Formula  Symmetry  Case  Theory  Remark  Result  expt.
cubic NiScSn  F-43m  -  GGA-PBEsol  -  B0 105 GPa  -
hexagonal AlB4Mo  P6/mmm  -2.4% strain along the [1-100] axis, no transverse cell relaxation  r²SCAN  -  lowest zone-center optical phonon frequency (negative if imaginary) 143.9 cm^-1  -
tetragonal AuCa2  I4/mmm  using the Ca2Rh cell parameters  r²SCAN  -  e-ph resistivity at room temperature (I ∥ ab) 10.64 μΩ cm; phonon-limited electrical resistivity ρc at room temperature 9.442 μΩ cm; EPC constant λ 0.231; electron mean free path at room temperature 13.66 nm  -
tetragonal FeTa5  P4/mmm  (100) plane strained biaxially by +2.4%, remaining dimensions unchanged  PET-OMat-S (machine-learned potential)  -  E_strain 24.34 meV per atom; direction-averaged in-plane stress σip (positive for tension) 9.221 GPa  -
tetragonal ClO3ScSr2  P4/nmm  +3% axial strain in the [110] direction  SevenNet-l3i5+D3(BJ) (machine-learned potential)  -  cell volume per atom 17 Å^3/atom  -
tetragonal GeSi3Sn2  I-4m2  -  HSE  -  calculated minimum vertical band gap 0.859 eV  -
ferroelectric lithium tantalate  R3c  -  r²SCAN  -  cell volume per atom 11 Å^3/atom  volume = 10.57 Å³/atom (293 K, diffraction)
tetragonal Ni3Sn  I4/mmm  -2% isotropic strain within the (110) plane  GGA-PBEsol  -  lowest zone-center optical phonon frequency (negative if imaginary) 168.3 cm^-1  -
beta-molybdenum monoboride  Cmcm  +1% isotropic strain within the (010) plane  PBEsol+DMFT  -  max. long-lived d moment (PM state) 0.096 Bohr magnetons; largest equal-time local magnetic moment of any d shell 1.720 Bohr magnetons; quasiparticle mass enhancement factor m*/mb 1.088  -
tetragonal BInSb2  P-4m2  -0.8% axial strain in the [001] direction  TM  -  cell volume per atom 25 Å^3/atom  -
Cu4BP  P4/mmm  on the lattice of Ni4BP  r²SCAN  -  ρλ along the c-axis 6.570 10⁻¹⁶ Ω m²  -
Cd2BeZnS3Se  Pm  -  mBEEF  -  formation enthalpy -0.8 eV atom⁻¹  -
rhombohedral Al2BiSe  R-3m  -  r²SCAN  -  lowest zone-center optical phonon frequency (negative if imaginary) 52.41 cm^-1  -
MgSnO3  P21/m  -3% biaxial strain in the (001) plane  r2SCAN+D3(BJ)  -  cell parameter a 5.522 angstrom; b-axis length 3.135 angstrom; length of lattice vector c 7.807 angstrom; ρ 4.865 g cm⁻³; ⟨dNN⟩ 1.955 angstrom; shortest center-to-vertex distance in the O coordination polyhedron 1.927 angstrom  -
monoclinic CaLuMgO6W  Cm  -  r²SCAN  without LO-TO splitting  maximum zone-center phonon frequency (no LO-TO splitting) 789 cm^-1  -
Ni3Au3Ag2  Fmm2  -  AM05  doubtful: it includes the strain energy of another functional's geometry  formation enthalpy 0.2 eV atom⁻¹  -